DFT results

| crystal | symmetry | system | functional | remark | result | measured |
|---|---|---|---|---|---|---|
| Ba5Bi2O2 | Ima2 | (101) surface | r²SCAN+rVV10 | - | surface energy per unit area 0.6 J/m2 | - |
| Cu₂CdGeSe₃S | Cm | - | hybrid DFT (HSE06) | - | calculated Eg^dir 1.02 eV | - |
| delta-GaSe | - | - | r²SCAN+D4 | - | static εr 9 | GaSe (phase not stated): static permittivity 10.6 (in the basal plane) |
| TlCu₂Se₂ | I4/mmm | - | r²SCAN+rVV10 | - | heat of formation -0.3 eV atom⁻¹ | formation enthalpy -118.6 kJ/mol (298 K, EMF of cells with a Cu+ solid electrolyte) |
| CsNdHgSe3 | Cmcm | - | hybrid DFT (HSE06) | 4f levels left out | calculated Eg^dir 2.27 eV; bandgap calculated with spin–orbit coupling (SOC) 2.16 eV | - |
| Nb₂PdTe₆ | C2/m | - | r²SCAN+rVV10 | - | K0 33 GPa | - |
| ZrSe₅ | Cmcm | - | Boltzmann equation in r²SCAN+rVV10 | without scattering by electrons | ratio of largest to smallest principal lattice thermal conductivity at 300 K from the phonon Boltzmann equation at the r²SCAN level 7.74; lattice thermal conductivity along the least conductive direction at 300 K (dispersion-corrected r2SCAN) 0.56 W/(m K); average lattice thermal conductivity at 300 K from the Boltzmann transport equation with r2SCAN 2.21 W/(m K) | - |
| RbNi4As3 | P4/mmm | (102) surface, no spin | r²SCAN+rVV10 | - | work function Φ 4.0 eV | - |
| L10 NiPt | - | - | r²SCAN+rVV10 | - | heat of formation -0.1 eV atom⁻¹ | Pt0.5Ni0.5 (alloy, Fm-3m): formation enthalpy -9.264 kJ/mol (298 K, solid solution, from solid Pt and Ni) |
| Sc2Hf3N4 | P-3m1 | (10-13) surface | DFT (r2SCAN) | - | surface energy per unit area 1.6 J/m2 | - |
| L21 Ni₂TiIn | - | - | phonons alone in r²SCAN, at 300 K | - | electron mean free path λ at 300 K (r2SCAN, with any SOC correction) 2.2 nm; r2SCAN electron-phonon resistivity at 300 K, SOC-corrected where applicable 55.53 uOhm cm | - |
| Na2UO4 | Pbam | - | r²SCAN, of the electrons alone, at long wavelengths | - | refractive index 1.892; birefringence 0.471 | - |
| CaCeV2O8 | I-4m2 | - | hybrid DFT (HSE06) | - | magnetization M 0.0 μ_B/atom | - |
| Th₂N₂S | P3̄m1 | - | r²SCAN+rVV10 | - | heat of formation -2.3 eV atom⁻¹ | - |
| BaIrIn₂ | Cmcm | - | optB86b-vdW | - | density 9.07 g/cm^3; formation energy ΔEcp relative to the most competing phases -3 meV/atom; density of states at the Fermi level 0.46 per eV per atom | - |
| CuHg₂GaTe₄ | I4̄2m | - | r²SCAN+rVV10 | - | K0 49 GPa | - |
| BaCd | Cmcm | - | r²SCAN+rVV10 | - | degree of current spin polarization (negative when minority-spin dominated) 0.00 %; root-mean-square band velocity at EF 3.76 10⁵ m/s; smallest unscreened plasma frequency for any polarisation direction 2.26 eV; ρ × λ 25.1 10⁻¹⁶ Ω m²; ρ0λ along the optimal transport axis 21.4 10⁻¹⁶ Ω m²; ρλ along the worst axis 36.1 10⁻¹⁶ Ω m² | - |
| Zr4GeSi3 | P21/m | - | fully quasi-harmonic phonons in HSE06 (with r²SCAN's k-mesh correction) | - | HSE06 fully quasi-harmonic mean linear CTE at 300 K 7.7 ppm/K | - |
| Zr3WN6 | Iba2 | - | r²SCAN+rVV10 | - | heat of formation -1.5 eV atom⁻¹ | - |
| hexagonal Pd₂Ge | - | - | r²SCAN+rVV10 | - | width of the photon-energy interval showing hyperbolic behaviour 0.00 eV; CIELAB chroma 5; CIELAB L* 80; CIELAB red–green component -5; CIELAB b* 2; lowest of the three principal plasma energies 4.54 eV | - |
| AgMg₂InS₄ | Cm | - | MPB, on r²SCAN with the gap of HSE06 | - | minimum center-to-center spacing of two waveguides at a wavelength of 1310 nm 1731 nm | - |
| LaGa₂Al₂ | I4/mmm | - | DFT (r2SCAN) | - | density 5.44 g/cm^3; formation energy ΔEcp relative to the most competing phases -17 meV/atom; cohesion energy 3.91 eV atom⁻¹; density of states at the Fermi level 0.45 per eV per atom | - |
| alpha′-Ga₂S₃ | Cc | - | hybrid DFT (HSE06) | - | calculated Eg^dir 2.92 eV; density 3.51 g/cm^3; formation energy ΔEcp relative to the most competing phases -27 meV/atom | band gap 3.2 eV, density 3.6 g/cm³ |
| RbAgGeF₆ | P312 | - | r²SCAN+rVV10 | - | heat of formation -2.5 eV atom⁻¹ | - |